With PBE+D3(BJ), we obtain for Hf1 S6 Sn1 Ta1 [P3m1, No. 156] (at 4 GPa) an average volume per atom of 19 Å³/atom. Calculations on GaPO4 (gallium phosphate) [I-4, No. 82] (+1.2% [110] uniaxial strain) with DFT (LDA) yield an average volume per atom of 13 Å³/atom. Experiment gives unstrained GaPO4 (P3121) a volume of 12.60 Å³/atom (173 K, diffraction).